First-principles data

Formula; Space group; System; Theory; Remark; Result; experiment
Ge3SiO8; C2; neutral O vacancy (site 3 of 4), 24-atom cell; DFT-r2SCAN; -; "average outward breathing displacement of the defect's nearest neighbours -0.288 Å; maximum host-atom displacement Δr_max 0.499 Å"; -
KWO3; Pm-3m; -; DFT-r2SCAN; -; density of states within about 0.4 eV of the Fermi energy 0.199 states/eV per atom; -
(001)-oriented Ta2V surface; Fmmm, #69; 19.9 Å thick layer; DFT-PBEsol; -; surface energy per unit area 2.50 J/m2; -
GaAl6BP8; P-42m, #111; neutral aluminum-site vacancy (site 2 of 3), 32-atom supercell, elemental reference states; MACE-MPA-0 (machine-learned potential); -; formation energy E_f 3.30 eV; -
(111)-oriented cubic silver oxide surface; -; 8.1 Å thick layer; DFT (LDA); -; IP 5.53 eV; -
ReRu; R-3m, #166; -; vdW-DF-C09; -; "density of states within about 0.2 eV of the Fermi energy 0.984 states/eV per atom; average band velocity magnitude at E_F 5.677 10⁵ m/s"; -
(001)-oriented zirconium disilicide surface; Cmcm, #63; 9.2 Å thick layer; DFT-PBE; -; "mean NN distance 2.540 Å; slab thickness between the outermost nuclei 7.605 Å; closest atom–atom distance 2.371 Å"; -
Ta2PdS6; C2/m, #12; neutral tantalum-site vacancy, 27-atom supercell, elemental reference states; PBE+D3(BJ); -; formation energy E_f 6.57 eV; -
GaAlSb2; R3m; (11-20) surface, 8.7 Å film; LAK; doubtful: it includes the strain energy of another functional's geometry; surface energy per unit area 0.60 J/m2; -
germanium selenide; -; tellurium incorporated on the selenium sublattice in a sheet, 1 of 18 replaced; DFT-PBE; -; substitution energy E_sub 0.38 eV; -
BiSbSeTe2; R3m, #160; -; PBE+D3(BJ); -; formation energy per atom -0.24 eV atom⁻¹; -
CoPt2Cu; Pmmm; -; DFT-PBEsol; -; bulk modulus 238 GPa; -
T2-MgAl2C2; P-3m1, #164; -; DFT-PBE; -; calculated min. direct gap 2.932 eV; -
(001)-oriented yttrium niobate surface; P2/c, #13; 5.3 Å thick layer; WC; -; IP 7.26 eV; -
α-quartz SiO2; P3121; (0001) surface, 5.5 Å film; DFT-PBE; -; electron affinity 4.92 eV; SiO2 (amorphous): electron affinity = 0.9 eV (300 K, approximate)
1T-HfS2; P-3m1; -; rVV10; -; formation energy per atom -1.70 eV atom⁻¹; -
β-indium monoselenide; -; -; r²SCANh+D4; -; calculated band gap 1.30 eV; band gap = 1.27 eV (300 K, optical absorption)
antifluorite potassium selenide; -; neutral copper at an interstitial site, 24-atom supercell; DFT (LDA); -; maximum host-atom displacement Δr_max 1.465 Å; -
W2Re2S4Te3Se; Pm, #6; -; vdW-DF; -; magnetic moment 0.00 μB per atom; -
orthorhombic ZnSiN2; Pna21; (100) surface, 10.5 Å film; HSE06@PBE; -; calculated min. direct gap 3.482 eV; -
Bi3SbTe6; Pm, #6; two-dimensional structure, layer count 2; rev-vdW-DF2; -; direction-averaged hole mass m_h (harmonic mean) 0.258 mₑ; -
Ge3Si3N8; R3, #146; neutral nitrogen-site vacancy (next to 3 Ge), 28-atom supercell; DFT-PBEsol; -; "total spin magnetic moment of the cell 0.926 μ_B; maximum site-projected spin moment 0.113 μ_B"; -
Ga2AlP2As; Imm2; (010) surface, 7.8 Å film; DFT-r2SCAN; doubtful: it includes the strain energy of another functional's geometry; surface energy per unit area 0.88 J/m2; -
CdMg5Se6; P3m1; -; DFT (LDA); -; mean atomic volume 25.6 Å³/atom; -